Calculated properties

| Compound | Symmetry | System | Functional | Remark | Result | experimental value |
|---|---|---|---|---|---|---|
| PdPtTe₃Se | - | neutral point defect Vac_Te (site 1 of 3) in a sheet, calculated in a cell of 24 atoms | r2SCAN | doubtful | E_vac − EF 5.47 eV | - |
| In₈PAs₆Sb | Pmm2, #25 | neutral point defect Fᵢ, 32-atom cell, μi = μi(pure element) | HSE06 | doubtful: it includes the strain energy of another functional's geometry | E_form -1.67 eV | - |
| YHBrI | R3m | sheet, 1 layer | PET-OMat-S+D3(BJ) (machine-learned potential) | - | cleavage energy 0.27 J/m² | - |
| Al₃CuLa₂ | P6₃/mmc, #194 | - | HISS | - | density of electronic states g(E) within roughly 0.4 eV on either side of the Fermi level 0.415 states/eV per atom | - |
| (001) VZrGe surface | I4/mmm, #139 | slab thickness = 7.2 Å | PBEsol+SOC | - | density of electronic states g(E) within roughly 0.2 eV on either side of the Fermi level 0.854 states/eV per atom | - |
| K3N | P63/mcm | - | r2SCAN | - | a 7.737 Å; c 7.211 Å | a = 7.798, c = 7.592 Å (diffraction) |
| ordered TiCl₁.₅Br₁.₅ | P6̄2m, #189 | neutral point defect Vac_Ti, 24-atom cell, μi = μi(pure element) | r2SCAN+rVV10 | doubtful: it includes the strain energy of another functional's geometry | E_form 3.02 eV | - |
| LiSnAs | R-3m | - | vdW-DF-cx | - | elastic tensor component C33 58.39 GPa; elastic tensor component C44 36.30 GPa; Poisson's ratio νH in the Hill approximation 0.228 | - |
| (001) SnPt₈ surface | I4/mmm, #139 | slab thickness = 7.9 Å | r2SCAN | - | nearest-neighbor distance averaged over all atoms 2.744 Å; separation of the film's two opposite outermost atomic planes 6.460 Å; shortest interatomic distance 2.725 Å | - |
| (100) InZnZr₂ surface | I4/mmm, #139 | slab thickness = 8.7 Å | r2SCAN+SOC | - | calculated band-gap energy 0.00 eV | - |
| Si | P2₁/m, #11 | - | N12-SX | - | calculated Eg (direct) 0.876 eV | Si (diamond, Fd-3m): smallest direct gap 3.3 eV (300 K) |
| SrAg2Zn | R3m | neutral H interstitial, 32-atom cell, from the pure elements | PET-OMAD-S (machine-learned potential) | - | E_form -0.31 eV | - |
| ScNiAl | P31m | - | MVS | - | density of electronic states g(E) within roughly 0.4 eV on either side of the Fermi level 0.671 states/eV per atom | - |
| (112̄0) Al₂Pd₄TiHf surface | P6̄m2, #187 | slab thickness = 8.4 Å | r2SCAN | - | E_vac − EF 4.47 eV | - |
| SbAsTe3 | Pnma | sheet, 3 layers | rVV10 | - | electron affinity (EA) 4.45 eV | - |
| MnTl₂GeCl₆ | R3̄, #148 | neutral point defect Ge_Tl, calculated in a cell of 30 atoms | r2SCAN+rVV10 | not the ground state | net magnetic moment of the simulation cell (spin only) 16 μB; maximum atom-resolved spin moment 4.517 μB | - |